[PBE] rhombohedral Ga13Ge2 [#166] (remark: without LO-TO splitting): top optical phonon = 269 cm-1
[PET-MAD-S 1.6 (machine-learned potential)] orthorhombic Na2NiO2 [#71], under uniaxial strain of +2% in the [100] direction (remark: without LO-TO splitting): top optical phonon = 614 cm-1
[rigid-ion Morse (force field)] SiZrO4 [I-4m2], -1.2% biaxial strain in the (001) plane (remark: doubtful: it relaxed to a cell whose proportions differ from the given one's by over 8%; without LO-TO splitting): top optical phonon = 1037 cm-1; vs observed: unstrained SiZrO4 (zircon, tetragonal, I41/amd): highest zone-centre phonon 1008 cm⁻¹ (Raman spectroscopy)
[PBEsol] tetragonal Zn3SeTe2 [#119], +2.4% uniaxial deformation along [001], cell otherwise fixed (remark: without LO-TO splitting): top optical phonon = 202 cm-1
[vdW-DF] ZrPdS4 [P2/m], +2.4% biaxial strain in the (100) plane (remark: without LO-TO splitting): top optical phonon = 307 cm-1
[r2SCAN+D3(BJ)] InGaAl2N4 [P-42m], +2.25% shear strain between [110] and [001] (remark: without LO-TO splitting): top optical phonon = 699 cm-1
[rigid-ion Morse (force field)] orthorhombic ordered Mg0.5Zn0.5O [#65], biaxial ε∥ = +1.6%, (001) plane (remark: without LO-TO splitting): top optical phonon = 698 cm-1
[SevenNet-0 (machine-learned potential)] orthorhombic NaLaSn2O6 [#38] (remark: without LO-TO splitting): top optical phonon = 746 cm-1
[PET-OMat-S (machine-learned potential)] hexagonal ZrN [#194] (remark: without LO-TO splitting): top optical phonon = 618 cm-1
[SevenNet-0 (machine-learned potential)] cubic RhCoAl2 [#225] (remark: without LO-TO splitting): top optical phonon = 283 cm-1
[PET-MAD-S 1.6 (machine-learned potential)] orthorhombic V3GeTe5Se [#42] (remark: without LO-TO splitting): top optical phonon = 271 cm-1
[rigid-ion Morse (force field)] tetragonal CaZnO2 [#115], biaxial ε∥ = +1.5%, (001) plane (remark: doubtful: it relaxed to a cell whose proportions differ from the given one's by over 8%; without LO-TO splitting): top optical phonon = 570 cm-1
[MACE-MPA-0 (machine-learned potential)] monoclinic LuScGaAlO6 [#8] (remark: without LO-TO splitting): top optical phonon = 724 cm-1
[LDA] Na3As [P63/mmc] (remark: without LO-TO splitting): top optical phonon = 223 cm-1
[PBEsol] hexagonal ZrSe [#194] (remark: without LO-TO splitting): top optical phonon = 229 cm-1
[PBE+D3(BJ)] tetragonal ordered InP0.5As0.25Sb0.25 [#115], biaxial ε∥ = -0.75%, (001) plane (remark: without LO-TO splitting): top optical phonon = 309 cm-1
[LDA] trigonal ordered CdS0.5Se0.5 [#156] (remark: without LO-TO splitting): top optical phonon = 280 cm-1
[PBEsol] cubic BaFI [#216] (remark: without LO-TO splitting): top optical phonon = 126 cm-1
[PET-MAD-S 1.6 (machine-learned potential)] rhombohedral CuNbP2 [#166] (remark: doubtful: it relaxed to a cell whose proportions differ from the given one's by over 8%; without LO-TO splitting): top optical phonon = 346 cm-1
[MACE-MPA-0 (machine-learned potential)] V2AsPO8 [I-4] (remark: without LO-TO splitting): top optical phonon = 1070 cm-1
[Stillinger-Weber (force field)] trigonal ordered Cd0.5Hg0.5Te [#156], under uniaxial strain of -3% in the [11-20] direction (remark: without LO-TO splitting): top optical phonon = 200 cm-1
[PBEsol] AgAu3O2 [R-3m], +0.75% biaxial strain in the (0001) plane (remark: without LO-TO splitting): top optical phonon = 560 cm-1
[r2SCAN] BN, sheet, +1.2% uniaxial strain along a shortest lattice vector (remark: without LO-TO splitting): top optical phonon = 1355 cm-1
[PET-OMAD-S+D3(BJ) (machine-learned potential)] hexagonal AlBNAs [#187], under 3 GPa (remark: without LO-TO splitting): top optical phonon = 958 cm-1